| formula | symmetry | system | method | remark | result | experiment |
|---|---|---|---|---|---|---|
| La4GaTe3 | P2/c | - | DFT-r2SCAN | - | bulk modulus B_0 53 GPa | - |
| La3ZnSn2 | Cmcm | - | r2SCAN+rVV10 | - | heat of formation -0.75 eV/atom | - |
| SrInAlTe4 | P4/nbm | - | DD-r2SCANH with spin-orbit coupling | - | calculated VBM–CBM gap 1.62 eV | - |
| Ta4AlC3 | P6_3/mmc | (10-10) face | DFT-r2SCAN | - | specific surface energy 2.17 J m-2 | - |
| Cd(OH)Cl (cadmium chloride hydroxide) | P-3m1 | - | r2SCAN+D4 | - | heat of formation -1.25 eV/atom | Cd(OH)Cl (P63mc): formation enthalpy -498 kJ/mol, or -1.29 eV/atom (powder, 298 K, observed value from the National Bureau of Standards thermochemical tables) |
| ordered Cd0.2Zn0.8O | I-4m2 | - | DFT-r2SCAN | - | shear modulus 33 GPa; elastic modulus 91 GPa | - |
| stishovite (SiO2) | P42/mnm | - | Boltzmann equation in the hybrid HSE06 | - | κ_C/(κ_P + κ_C) at 300 K (phonon BTE, HSE06) 0.46 %; highest-to-lowest directional ratio of lattice thermal conductivity κ_l at 300 K obtained by solving the BTE with HSE06 1.86; lattice contribution to the thermal conductivity at 300 K, minimized over direction (Boltzmann equation, HSE06 hybrid functional) 67.78 W m⁻¹ K⁻¹; mean ratio of phonon linewidth to phonon frequency at 300 K from the Boltzmann equation with HSE06 force constants 0.45 %; average lattice thermal conductivity at 300 K from the Boltzmann transport equation (HSE06) 87.10 W m⁻¹ K⁻¹; isotropically averaged κ_ph for 20 nm grains at 300 K at the HSE06 level 26.3 W m⁻¹ K⁻¹ | thermal conductivity 80 W/(m K) (single crystal, 295 K, time-domain thermoreflectance) |
| Mg6VO8 | Fm-3m | - | r2SCAN+U | - | heat of formation -2.92 eV/atom | - |
| Ga4SnSb2Te | I-42m | - | QSGW | - | calculated VBM–CBM gap 0.81 eV | - |
| La2CrO6 | C2/c | - | DFT-r2SCAN | - | ε_elec from r2SCAN 4.56 | - |
| NaScGe2O6 | C2/c | - | DFT-r2SCAN | - | shear modulus 49 GPa; elastic modulus 122 GPa | - |
| LiZrIn6 | P4/mmm | - | DFT-r2SCAN | - | net magnetic moment μ 0.00 μB per atom | - |
| ScAu2In | Fm-3m | - | anisotropic Eliashberg theory in r2SCAN | - | anisotropic Eliashberg T_c (r2SCAN) 1.6 K | ScAu2In (CsCl type, Pm-3m): superconducting temperature 3.02 K |
| ordered GaSb0.125As0.875 | F-43m | - | r2SCAN with spin-orbit coupling | - | r2SCAN+SOC band gap 0.48 eV | - |
| TiCrRh2B2 | P-62m | - | DFT-r2SCAN | - | heat of formation -0.62 eV/atom | - |
| GdMgGaO4 | Pnma | - | DFT-r2SCAN | the magnetic order is undecided | site magnetic moment (max.) 6.85 μ_B; magnetisation μ_0M 0.00 T; magnetic energy difference ΔE = E_other − E_FM (lowest-energy other order) 0.0 meV per magnetic atom | - |
| Ca5Ge3O11 | P-1 | - | DFT-HSE06 | - | calculated smallest direct band-gap energy E_g,dir 5.19 eV; calculated band gap including spin-orbit coupling 5.19 eV | - |
| Bi2PdO4 | P4/ncc | - | DFT-r2SCAN | - | calculated density 8.77 g cm⁻³; ΔE vs. competing phases -16 meV/atom; E_coh 3.94 eV/atom | density 8.93 g/cm³ (tetragonal, Bi2CuO4 type, X-ray density, X-ray diffraction) |
| In2Se2S | I4_1md | - | DFT-r2SCAN | - | r2SCAN phonon thermal conductivity in the a direction at 300 K from Boltzmann transport theory 1.32 W m⁻¹ K⁻¹; r2SCAN lattice thermal conductivity κ_L in the b direction at 300 K from the phonon Boltzmann equation 1.32 W m⁻¹ K⁻¹; c-axis phonon thermal conductivity κ_ph at T = 300 K (Boltzmann transport equation, r²SCAN meta-GGA) 1.08 W m⁻¹ K⁻¹; phonon mean free path at 50% cumulative lattice thermal conductivity at 300 K (BTE, r2SCAN) 36.1 nm; Tr(κ_L)/3 of the isotopically pure material at 300 K (BTE, r2SCAN functional) 1.24 W m⁻¹ K⁻¹; four-phonon scattering rate of heat-carrying phonons normalized to their total rate at 300 K (Boltzmann equation, r2SCAN functional) 40.2 % | - |
| K2PtTe2 | Cmc2_1 | - | r2SCAN+rVV10, harmonic | - | ω_min at cell-doubling q-points (r2SCAN, negative if imaginary) 9 cm^-1; highest Γ-point phonon frequency without LO-TO splitting (r2SCAN) 183 cm^-1; r2SCAN wavenumber of the lowest Γ-point optical phonon (negative when imaginary) 13 cm^-1; r2SCAN phonon frequency averaged over all modes 108 cm^-1; r2SCAN ZPE 20.0 meV/atom; r2SCAN first phonon gap ω_top/ω_bottom (no gap = 1) 1 | - |
| AgZnGaTe3 | C2221 | - | DFT-HSE06 | - | heat of formation -0.47 eV/atom | - |
| NdMgGa | P-62m | - | DFT-r2SCAN | - | cell volume per atom 24.2 Å^3/atom | volume 24.05 Å³/atom (diffraction) |
| LaBi5O9 | Cm | - | r2SCAN+rVV10 | - | cell volume per atom 16.5 Å^3/atom | - |
| MnFe4Ge3 | Pm | - | DFT-r2SCAN | - | heat of formation -0.01 eV/atom | - |
| SrMg3SnN4 | Cm | - | TASK | - | calculated min. direct gap minus E_g (TASK mGGA) 0.03 eV | - |
| Li11ZrSb5 | Cm | - | DFT-r2SCAN | - | calculated density 3.60 g cm⁻³; ΔE vs. competing phases 31 meV/atom; E_coh 2.81 eV/atom | - |
| Sc2SiTe | Cmcm | - | Meep, on r2SCAN | - | extinction ratio of the wire-grid polariser at a wavelength of 193 nm 22.2 dB; wire-grid polarizer transmittance at 193 nm 30 % | - |
| AlSb (aluminium antimonide) | - | - | Boltzmann equation in r2SCAN+rVV10 | - | fractional contribution of intermode tunnelling to κ_ph at T = 300 K from the phonon Boltzmann equation in r2SCAN 1.00 %; κ_ph anisotropy ratio (max/min, 300 K, r2SCAN-BTE) 1.00; r2SCAN BTE phonon thermal conductivity κ_ph in the direction of poorest heat conduction at 300 K 56.30 W m⁻¹ K⁻¹; r2SCAN BTE mode-averaged phonon linewidth normalized by frequency at 300 K 0.20 %; average κ_lat (r2SCAN+vdW, 300 K) 56.3 W m⁻¹ K⁻¹ | thermal conductivity 0.6 W/(cm K), or 60 W/(m K) (298 K, lattice part) |
| Li2PdO2 | Immm | - | derived from AMSET without the carriers' screening of phonons (r2SCAN's bands fitted to HSE06's, with spin-orbit coupling), and from the phonons' Boltzmann equation (r2SCAN+rVV10) | - | dimensionless figure of merit at 600 K, optimized over hole concentration, with the phonon thermal conductivity scaled from 300 K 0.050 | - |
| NiAsSe | P2_13 | - | DFT-r2SCAN | - | cell volume per atom 16.6 Å^3/atom | volume 16.66 Å³/atom (diffraction) |
| chalcopyrite lithium aluminum ditelluride | - | - | DFT-HSE06 | - | highest principal lattice thermal conductivity at 300 K from the Peierls–Boltzmann equation with the HSE06 hybrid functional 8.84 W m⁻¹ K⁻¹ | - |
| Cu7Ag3 | P4/mmm | - | r2SCAN+rVV10 | - | net magnetic moment μ 0.00 μB per atom | - |